BaMgAg2Al in F222, ordered F222 structure by PET-OMAD-S (machine-learned potential) → transverse speed of sound in a polycrystal 1.504 km/s, elastic Debye temperature 174.5 K
VW in Cmmm by DFT (r2SCAN) → transverse speed of sound in a polycrystal 2.449 km/s, elastic Debye temperature 335.9 K
NaAuI6 in P-1 by DFT (PBEsol) → transverse speed of sound in a polycrystal 0.913 km/s, elastic Debye temperature 87.69 K
Fe9Al2Ge in P-3m1 by DFT (PBEsol) → transverse speed of sound in a polycrystal 3.077 km/s, elastic Debye temperature 453.7 K
InB4PSb4 in I-4 by DFT (PBEsol) → transverse speed of sound in a polycrystal 3.378 km/s, elastic Debye temperature 418.3 K
Ti2FeCo9 in P4/mmm by DFT (PBEsol) → transverse speed of sound in a polycrystal 3.429 km/s, elastic Debye temperature 505.7 K
Mg2V2O7 in C2/m by DFT (r2SCAN) → transverse speed of sound in a polycrystal 3.825 km/s, elastic Debye temperature 557.0 K
ScSb in P6_3/mmc, initialized in the NiAs-type phase by hybrid DFT (HSE06) → transverse speed of sound in a polycrystal 2.858 km/s, elastic Debye temperature 319.4 K
FrCsMnF5 in Pmmm by DFT (PBEsol) → transverse speed of sound in a polycrystal 1.578 km/s, elastic Debye temperature 187.5 K
ScAg2GaS4 in C2, ordered C2 structure by PET-MAD-S 1.6 (machine-learned potential) → transverse speed of sound in a polycrystal 1.733 km/s, elastic Debye temperature 205.9 K
Bi2AlS4Cl in C2/m by DFT (r2SCAN) → transverse speed of sound in a polycrystal 1.972 km/s, elastic Debye temperature 227.0 K
alpha-Sc by DFT (r2SCAN) → transverse speed of sound in a polycrystal 3.056 km/s, elastic Debye temperature 347.3 K; vs observed: transverse speed of sound 3.07 km/s (polycrystal, transducer transit time), Debye temperature 360 K (low-temperature value)
CaMgO4 in P-1, P-1 order with 58% unlike pairs by MACE-MPA-0 (machine-learned potential) → transverse speed of sound in a polycrystal 3.773 km/s, elastic Debye temperature 556.1 K
PNi2GaO6 in R3 by DFT (r2SCAN) → transverse speed of sound in a polycrystal 3.881 km/s, elastic Debye temperature 623.0 K
MgIrF6 in R-3 by DFT (PBEsol) → transverse speed of sound in a polycrystal 2.159 km/s, elastic Debye temperature 300.3 K
RuCoNiAl3 in P-3m1, ordered, space group P-3m1, 100% unlike pairs by SevenNet-l3i5 (machine-learned potential) → transverse speed of sound in a polycrystal 3.064 km/s, elastic Debye temperature 443.0 K
Cs2Al2Se3S in Pm by DFT (PBEsol) → transverse speed of sound in a polycrystal 1.260 km/s, elastic Debye temperature 127.1 K